Computed values

[DFT (r2SCAN)] trigonal GeO8PbSi2 (P3m1, trigonal): heat of formation = -1.9 eV/atom
[DFT (PBEsol)] rhombohedral AsCo2SbZr2 (R3m, rhombohedral): heat of formation = -0.9 eV/atom
[DFT (PBEsol)] orthorhombic intermetallic MnCoPd3Cu3 (Pmm2, orthorhombic): DOS near EF (about ±0.2 eV) = 1.104 states/eV per atom, spin polarization around the Fermi energy = -69.91 %, maximum spin magnetic moment on a single atom = 3.872 μ_B
[DFT (LDA)] cubic Al3InP4 (aluminum indium phosphide) (P-43m, cubic): me* = 0.46 m0
[MS2] hexagonal Ge3N8Si3 (P-6, hexagonal), +1.5% biaxial strain in the (0001) plane, other dimensions held: calculated band gap Eg = 3.0 eV
[DFT (PBE)] hexagonal O2Si (P6322, hexagonal): mean high-frequency relative permittivity = 2.157; vs observed: O2Si (amorphous): electronic permittivity 2.13
[DFT (r2SCAN)] TaNb3VN5 (Cm), -1.2% biaxial strain in the (001) plane: cell volume per atom = 10 A^3/atom
[SevenNet-0 (machine-learned potential)] tetragonal CsLiAu2Cl6 (cesium lithium gold chloride) (I-4m2, tetragonal): minimum optical phonon frequency ω_min at the Γ point (imaginary modes negative) = -188.0 cm^-1
[PET-OMat-S (machine-learned potential)] SnSiS4 (I-4): minimum optical phonon frequency ω_min at the Γ point (imaginary modes negative) = 83.40 cm^-1
[DFT (PBEsol)] trigonal Rb2PtC2 (rubidium platinum carbide) (P-3m1, trigonal), on the lattice of Cs2PtC2: me* = 0.28 m0
[PET-OMat-S (machine-learned potential)] ZrSi4C5 (R3m): cell volume per atom = 12 A^3/atom
[DFT (PBEsol)] trigonal C2GePb3 (P3m1, trigonal): cell volume per atom = 22 A^3/atom
[PET-OMat-S (machine-learned potential)] hexagonal close-packed Ti: cell volume per atom = 17 A^3/atom; vs observed: volume 17.66 Å³/atom (diffraction)
[PBE+SOC] cubic BaSnO3 (Pm-3m), -1% uniaxial strain along [001]: energy relative to the unstrained structure = 1.107 meV atom⁻¹, applied uniaxial stress (σ > 0 for tension) = -2.297 GPa
[PET-OMat-S+D3(BJ) (machine-learned potential)] monoclinic As2Se3 (C2/m, monoclinic): cell volume per atom = 23 A^3/atom; vs observed: volume 23.13 Å³/atom (diffraction)
[DFT (PBEsol)] zinc-blende ZnSe (F-43m): cell volume per atom = 22 A^3/atom; vs observed: volume 22.55 Å³/atom (diffraction)
[DFT (PBE)] orthorhombic La2O3 (lanthanum oxide) (Pnma, orthorhombic): heat of formation = -3.3 eV/atom; vs observed: La2O3 (hexagonal, P-3m1): formation enthalpy -428.7 kcal/mol (298.15 K)
[DFT (r2SCAN)] trigonal Cu2InGaO4 (copper indium gallium oxide) (P-3m1, trigonal): me* = 0.48 m0
[DFT (PBEsol)] hexagonal intermetallic TbCuIn (P-62m, hexagonal), -2.25% biaxial strain in the (0001) plane, other dimensions held: DOS near EF (about ±0.2 eV) = 2.809 states/eV per atom, spin polarization around the Fermi energy = -81.69 %, maximum spin magnetic moment on a single atom = 5.915 μ_B, energy relative to the unstrained structure = 11.76 meV atom⁻¹, average in-plane normal stress (+ tensile, − compressive) = -4.291 GPa
[PET-MAD-S 1.6 (machine-learned potential)] monoclinic HgZnGaAs2 (mercury zinc gallium arsenide) (P2/m, monoclinic) (remark: without LO-TO splitting): maximum zone-center phonon frequency (no LO-TO splitting) = 187 cm^-1
[PET-OMat-S (machine-learned potential)] trigonal intermetallic WMo2 (P-3m1, trigonal), +1.5% uniaxial strain along [0001]: minimum optical phonon frequency ω_min at the Γ point (imaginary modes negative) = 177.3 cm^-1
[DFT (PBE)] alpha-SiZr: density = 5.577 g/cc, ⟨dNN⟩ = 2.609 Å, a = 7.018 Å, b-axis lattice constant = 3.804 Å, c-axis length = 5.323 Å, average nearest-neighbor distance at the 7-coordinate Zr site = 2.794 Å; vs observed: density 5.56 g/cm³ (B27 orthorhombic), a = 6.968, b = 3.778, c = 5.291 Å (diffraction, on the paper's own axes)
[RPBE] tetragonal HfZrO4 (hafnium zirconium oxide) (P4/nbm, tetragonal): heat of formation = -3.3 eV/atom
[rev-vdW-DF2] GeSc2Se4, sheet, -1.5% biaxial strain in its plane: energy relative to the unstrained structure = 3.956 meV atom⁻¹, average in-plane stress σ2D (+ tensile, − compressive) = -2.319 N/m
[RPBE] C14 Laves phase Fe2Ti, -2.4% biaxial strain in the (0001) plane (remark: doubtful): magnetic moment per atom = 0.9 μ_B/atom
[DFT (r2SCAN)] rhombohedral AuIn2Sn2Sb (gold indium tin antimonide) (R3m, rhombohedral), +2.4% biaxial strain in the (0001) plane: calculated band gap Eg = 0.0 eV
[PET-OMat-S (machine-learned potential)] tetragonal intermetallic Zr2Fe (I4/mcm, tetragonal), +1.5% uniaxial strain along [100]: cell volume per atom = 19 A^3/atom; vs observed: unstrained Zr2Fe (I4/mcm): volume 19.01 Å³/atom (diffraction)
[DFT (PBEsol)] fcc Sn: DOS near EF (about ±0.2 eV) = 0.530 states/eV per atom, Fermi velocity averaged over the Fermi surface = 15.04 10⁵ m/s
[MACE-MPA-0 (machine-learned potential)] ScInAlN3 (P3m1), -2.25% biaxial strain in the (10-10) plane: cell volume per atom = 11 A^3/atom
[PBE+U] GdTlMo2O8 (P4/nnc): maximum spin magnetic moment on a single atom = 6.840 μ_B
[DFT (PBEsol)] AlN (F-43m), on the lattice of GaN (remark: without LO-TO splitting): maximum zone-center phonon frequency (no LO-TO splitting) = 578 cm^-1; vs observed: AlN (F-43m): highest zone-centre phonon 646 cm⁻¹ (film, infrared spectroscopic ellipsometry)
[rigid-ion Morse (force field)] monoclinic ScAlO3 (scandium aluminum oxide) (C2/m, monoclinic), +1.6% biaxial strain in the (001) plane: energy relative to the unstrained structure = 6.090 meV atom⁻¹, average in-plane normal stress (+ tensile, − compressive) = 5.515 GPa